rhombohedral BF$_4$Li (R-3, No. 148)
functional: r2SCAN+rVV10
formation enthalpy: -3.14 eV per atom
experiment: BF4Li (P3121): formation enthalpy = -1838.4 kJ/mol (298 K)

cubic BiLi$_2$Na (Fm-3m, No. 225)
functional: HSE
formation enthalpy: -0.59 eV per atom

Ho3Mg3CuAu2H3 (P-62m)
functional: r²SCAN
formation enthalpy: -0.48 eV per atom

triclinic ClI$_2$O$_3$S (P-1, No. 2)
functional: HSE06+D3
formation enthalpy: -0.63 eV per atom

orthorhombic CsF$_4$Pd (Imma, No. 74)
functional: r²SCAN
formation enthalpy: -2.09 eV per atom

triclinic Bi$_2$Br$_7$Cs (P-1, No. 2)
functional: HSEsol
formation enthalpy: -1.04 eV per atom

tetragonal As$_2$KPt$_2$ (P4/nmm, No. 129)
functional: r²SCAN
formation enthalpy: -0.46 eV per atom

CuS (I41/acd), no spin
functional: GGA-PBE
formation enthalpy: -0.10 eV per atom
experiment: CuS (hexagonal, P63/mmc): formation enthalpy = -52.3 kJ/mol, or -0.271 eV/atom (298 K)

orthorhombic CoO$_4$V (Imma, No. 74), NSP calculation
functional: r2SCAN+U
formation enthalpy: -1.77 eV per atom

Lu2Hf2O7 (P-4m2)
functional: r2SCAN+rVV10
formation enthalpy: -3.72 eV per atom

triclinic CuF$_6$Tc (P-1, No. 2)
functional: r²SCAN
formation enthalpy: -2.22 eV per atom

tetragonal Fe$_2$Na$_2$OSe$_2$ (I4/mmm, No. 139)
functional: r²SCAN
formation enthalpy: -1.05 eV per atom

tetragonal BaRu$_2$Si$_2$ (I4/mmm, No. 139)
functional: r²SCAN
formation enthalpy: -0.69 eV per atom

rhombohedral HfO$_6$Ta$_3$ (R-3, No. 148)
functional: GGA-PBE
formation enthalpy: -2.63 eV per atom

FeSbO3 (Ima2)
functional: r²SCAN
formation enthalpy: -1.47 eV per atom

tetragonal Cl$_2$Cr (P4/mbm, No. 127)
functional: r²SCAN
formation enthalpy: -1.34 eV per atom
experiment: Cl2Cr (orthorhombic, Pnnm): formation enthalpy = -395.4 kJ/mol (298 K)

orthorhombic Al$_3$Sn$_3$Yb$_2$ (Cmmm, No. 65)
functional: r²SCAN
formation enthalpy: -0.35 eV per atom

Be2C (Fm-3m)
functional: r2SCAN+rVV10
formation enthalpy: -0.30 eV per atom
experiment: formation enthalpy = -117 kJ/mol (298 K, solution calorimetry in hydrochloric acid)

monoclinic Ag$_2$KS$_2$Tl (Pm, No. 6)
functional: r2SCAN+rVV10
formation enthalpy: -0.51 eV per atom

Lu2RhAl2 (Immm)
functional: GGA-PBE
formation enthalpy: -0.62 eV per atom

tetragonal CaS$_2$Sr (P4/mmm, No. 123)
functional: HSEsol
formation enthalpy: -2.34 eV per atom

orthorhombic Fe3B (Pnma)
functional: GGA-PBE
formation enthalpy: -0.22 eV per atom

tetragonal BaCo$_2$O$_5$Y (P4/nmm, No. 129)
functional: HSE
formation enthalpy: -2.34 eV per atom
experiment: BaCo2O5Y (P4/mmm): formation enthalpy = -2044 kJ/mol (with 5.018 oxygen atoms per formula unit, at 298 K, by solution calorimetry)

tetragonal CrGeO$_4$ (I4$_1$md, No. 109)
functional: r²SCAN
formation enthalpy: -1.98 eV per atom